In the lab, AgTaO3 (R3c) shows a volume of 12.10 Å³/atom (diffraction). When AgTaO3 [R-3, rhombohedral] is calculated with DFT-HSE06, the cell volume per atom is 13.8 A^3/atom.